SevenNet-0 (machine-learned potential) run on Ge2Si3C3Sn2 [R3m] finished: lowest optical phonon at the zone centre (negative if imaginary) = 22.07 cm⁻¹
PBEsol run on niobium diarsenide (NbAs2) [C2/m], started as C2 finished: bulk modulus = 140 GPa
PBEsol run on WReO6 (tungsten rhenium oxide), freestanding sheet, -1% biaxial strain in its plane (remark: doubtful) finished: mean distance to the nearest neighbour = 1.790 Å, shortest distance from O to its first shell of neighbours = 1.679 Å
LDA run on ordered In0.25Al0.75As [Amm2] finished: theoretical band gap = 0.98 eV
PBE+D3(BJ) run on PtBi2 [I4/mmm] finished: lattice constant a = 3.394 Å, lattice constant c = 12.62 Å, density = 14.00 g/cm³, mean distance to the nearest neighbour = 2.971 Å [experimental value: PtBi2 (pyrite, Pa-3): density 13.526 g/cm³ (298 K)]
SevenNet-0 (machine-learned potential) run on CdHgZn2S4 (cadmium mercury zinc sulfide) [P3m1], +2.4% biaxial strain in the (0001) plane (remark: without LO-TO splitting) finished: top optical phonon = 291 cm⁻¹
LDA run on Ca3SiSe [P3m1] finished: energy of formation = -0.84 eV per atom
revPBE+D3(BJ) run on dipotassium sodium aluminum hexafluoride (K2NaAlF6) [Fm-3m], +2% biaxial strain in the (110) plane finished: energy relative to the unstrained cell = 3.095 meV/atom, mean in-plane stress, positive in tension = 1.705 GPa
PBE run on Y2Ga3N5 (yttrium gallium nitride) [Immm] (remark: doubtful: it includes the strain energy of another functional's geometry) finished: energy of formation = -0.55 eV per atom
r2SCAN+D3(BJ)-ATM run on Mo3NbS8 (molybdenum niobium sulfide) [P-6m2] finished: density of states within about 0.4 eV of the Fermi level = 0.183 states/eV per atom
HSE06@PBE run on cadmium metastannate (CdSnO3) [C2/m] finished: theoretical band gap = 2.08 eV [experimental value: CdSnO3 (Pnma): band gap 3.0 eV (powder)]
PBE run on ferroelectric LN [R3c], +1.5% biaxial strain in the (0001) plane finished: volume = 11.1 Å³ per atom [experimental value: unstrained LiNbO3 (R3c): volume 10.55 Å³/atom (diffraction)]